DFT results

Compound, Space group, System, expt., Method, Result
HfCo2B2, Fddd, -, -, DFT (r2SCAN), ΔH_f -0.4 eV/atom
AlPtLa, I4₁md, -, -, DFT (r2SCAN), ΔH_f -1.0 eV/atom
FeKCl₄, C2, -, "FeKCl4 (P21): volume 29.37 Å³/atom (293 K, diffraction)", r²SCAN+U+rVV10, V/N 28 A^3/atom
Ni₅Bi₄S₄, Fmm2, -, -, r²SCAN+rVV10, density ρ 8.60 g/cc; cohesive energy per atom 3.93 eV/atom; N(E_F) 0.403 per eV per atom
beta-CdP₂O₆, -, -, -, evGW0, theoretical E_gap 7.6 eV
TlMgLu, P-62m, -, -, DFT (r2SCAN), shear modulus G 46.5 GPa; tensile modulus 112 GPa
LiHfCuP2, P3m1, -, -, DFT (r2SCAN), magnetic moment per atom 0.0 Bohr magnetons per atom
Sn, Ia-3, -, Sn (I41/amd): volume 27.05 Å³/atom (diffraction), DFT (r2SCAN), V/N 32 A^3/atom
NaLi3N4, Pm, -, -, DFT (r2SCAN), density ρ 2.11 g/cc; energy above the convex hull of competing phases 25 meV/atom; cohesive energy per atom 3.42 eV/atom; N(E_F) 0.19 per eV per atom
La2AlRhO6, P21/c, -, -, r²SCAN+rVV10, V/N 12 A^3/atom
CaKP, P-6m2, -, -, HSEsol, theoretical smallest valence-to-conduction band separation at the same k-point 0.81 eV; density ρ 1.82 g/cc; energy above the convex hull of competing phases 277 meV/atom
NiCeP, P6₃/mmc, -, -, DFT (r2SCAN), bulk modulus K 110 GPa
TlPb2Br5, I4/mcm, -, -, DFT (PBE), theoretical E_gap 3.0 eV
AuCuCs₂Cl₆, I4/mmm, -, -, r²SCAN+rVV10, magnetic moment per atom 0.0 Bohr magnetons per atom
KFe(SO4)2, C2/m, -, "formation enthalpy -2042 kJ/mol (powder, 298 K, high-temperature oxide melt drop solution calorimetry)", r²SCAN+U, ΔH_f -1.8 eV/atom
NpYN₂, P4/nmm, -, -, DFT (r2SCAN), ΔH_f -1.8 eV/atom
Zr₃N₃IF₃, P-1, -, -, hybrid DFT (HSE06), theoretical smallest valence-to-conduction band separation at the same k-point 1.79 eV
AuLiS₂, C2/m, -, -, hybrid DFT (HSE06), theoretical smallest valence-to-conduction band separation at the same k-point 1.81 eV
arsenolite (As4O6), Fd-3m, -, "formation enthalpy -312.8 kcal/mol (cubic, senarmontite type, 298 K)", r²SCAN+D4, ΔH_f -1.3 eV/atom
Fe₄Mn₅Si₃, P-3m1, -, -, DFT (r2SCAN), V/N 11 A^3/atom
Tl₂Si₂S₅, I-4, -, -, DFT (r2SCAN), magnetic moment per atom 0.0 Bohr magnetons per atom
Nb₃CuS₆, P6₃22, -, -, r²SCAN+rVV10, ΔH_f -1.2 eV/atom
Ca, P6/mmm, -, -, DFT (r2SCAN), magnetic moment per atom 0.0 Bohr magnetons per atom
Ga₄YYb, P6/mmm, -, -, DFT (r2SCAN), magnetic moment per atom 0.0 Bohr magnetons per atom
MnBaO₂, P3₁21, -, -, r²SCAN+U, density ρ 5.31 g/cc
BaMnTc2O6, P42mc, -, -, r²SCAN+U, highest magnetic moment on any atom 4.30 μB; magnetization 0.00 T; energy of the lowest non-ferromagnetic order relative to the ferromagnetic state -187.9 meV per magnetic atom
Ti₇O₉, P-6, -, -, DFT (PBE), shear modulus G 151 GPa; tensile modulus 373 GPa
TiThO₄, I4₁/amd, "gap: HSE06, wavelength: 589, thickness: 500", -, "an independent-particle absorption spectrum (r²SCAN, shifted to HSE06's gap)", theoretical absorption onset offset E_onset − E_g 0.36 eV; refractive index at 589 nm 2.02; optical anisotropy Δn (589 nm) 0.159
hexagonal Li₂O₂, -, -, -, DFT (r2SCAN), electronic contribution to the dielectric constant from r2SCAN 2.84
PaSb₂, P4/nmm, -, -, DFT (r2SCAN), V/N 28 A^3/atom
Ti₅Sc₂B₈O₂, Immm, -, -, DFT (r2SCAN), bulk modulus K 227 GPa
CrK₃O₄, I-42m, -, -, DFT (PBE), density ρ 2.36 g/cc; energy above the convex hull of competing phases 0 meV/atom; cohesive energy per atom 4.23 eV/atom; N(E_F) 0.78 per eV per atom